First-principles data

Formula & Space group & Case & Theory & Result & measured \\
\hline
BaPbHf$_2$O$_6$ & Fm-3m, no. 225 & - & MS1 & calculated E$_g$ 3.30 eV & - \\
CoNi$_3$GeSi$_3$ & R3, no. 146 & -1.5% biaxial strain in the (0001) plane & LDA & DOS near E$_F$ (about ±0.2 eV) 0.378 states/eV per atom & - \\
Cs$_2$NbVS$_4$ & P-6m2, no. 187 & - & LDA & bulk modulus B 83 GPa & - \\
cubic K$_2$SnCl$_6$ & Fm-3m, no. 225 & - & PET-MAD-S 1.6 (machine-learned potential) & mean atomic volume 27.8 Å3/atom & volume 27.64 Å³/atom (diffraction) \\
NiRhCu$_3$ & Imm2, no. 44 & - & PBEsol & mean atomic volume 11.6 Å3/atom & - \\
CuV$_2$O$_6$ & P-1, no. 2 & -2% uniaxial strain along [001] & PBEsol & mean atomic volume 12.5 Å3/atom & - \\
C$_4$H$_9$N$_5$ & C2/c, no. 15 & -1.5% biaxial strain in the (001) plane & rVV10 & calculated smallest valence-to-conduction band gap at the same k-point 5.015 eV & - \\
Ti2Zr2O & P4/mmm & +1.6% biaxial strain in the (110) plane & PBEsol+DMFT & largest long-lived d-shell local moment in the paramagnetic state 0.289 Bohr magnetons; maximum instantaneous local moment of a d shell 1.676 Bohr magnetons; quasiparticle mass enhancement 1/Z 1.211 & - \\